Calculated properties

Q: What does DFT (r2SCAN) give for tetragonal SrCuF$_4$ (I4/mcm)?
A: The atomic volume is 14.1 Å^3/atom.
Measurements on SrCuF4 (I4/mcm) find a volume of 14.16 Å³/atom (diffraction).

Q: What does AMSET (on r2SCAN's bands) give for orthorhombic Sr$_7$SiN$_6$ (Pbcn)?
A: The electron mobility (μ$_e$) in the PD is 81.3 cm2/V·s and the mobility μ$_p$ of holes in the photodiode material is 1.9 cm2/V·s.